Calculated properties

Formula; Symmetry; Case; lab value; Theory; Remark; Result
Sn5Ge; F222, orthorhombic; (001) in-plane biaxial strain of -2%; -; DFT-PBE; -; average DOS within approximately ±0.2 eV of the Fermi level 0.431 states/eV per atom
Sn3Cu2AuNi6; P-3m1, trigonal; -; -; PW91; -; average DOS within approximately ±0.4 eV of the Fermi level 0.542 states/eV per atom
Ni3Pt4Fe3Mn2; Amm2, orthorhombic; +1.5% [001] uniaxial strain; -; MACE-MPA-0 (machine-learned potential); -; cell volume per atom 13 Å³ per atom
silicon dioxide; C2221, orthorhombic; uniaxial ε_[001] = +3%, ε⊥ = 0; -; BKS (force field); -; "energy difference ΔE with respect to the unstrained lattice 3.670 meV/atom; tension-positive uniaxial stress 2.561 GPa"
GaZn3Ni3Sb; Amm2, orthorhombic; pressure: 8 GPa; -; DFT-PBEsol; -; calculated energy band gap 0.0 eV
Al2AsSb; P-4m2, tetragonal; -2% [110] uniaxial strain; -; DFT-PBEsol; -; lowest optical-branch frequency at the BZ center (negative for an imaginary mode) 72.33 cm⁻¹
InBGaAl2As5; R3m; -; -; PET-OMAD-S (machine-learned potential); without LO-TO splitting; highest-frequency Γ mode without LO–TO splitting 614 cm⁻¹
Al3GaN4; P3m1, trigonal; uniaxial ε_[0001] = +1.6%, ε⊥ = 0; Al0.75Ga0.25N (alloy, wurtzite, P63mc): band gap = 5.25 eV (film, 300 K, deep-UV photoluminescence); GW (G₀W₀@PBE); -; calculated smallest valence-to-conduction band gap at the same k-point 4.796 eV
2H-zinc(II) sulfide; -; hexagonal wurtzite as starting point; volume = 19.81 Å³/atom (diffraction); MACE-MPA-0 (machine-learned potential); -; cell volume per atom 20 Å³ per atom
NiAl3; Pm-3m, cubic; -; -; EAM (force field); -; bulk modulus 98 GPa
Co2MgCs3F9; P63/mmc, hexagonal; -; -; DFT-r2SCAN; -; largest single-site spin moment (m_max) 2.740 μB
W2CaSrO6; P4/mmm, tetragonal; -; -; DFT-PBEsol; -; "lattice parameter a 3.951 Å; unit cell dimension c 7.900 Å; calculated density 7.964 g/cm^3; nearest-neighbor distance averaged over all atoms 2.134 Å"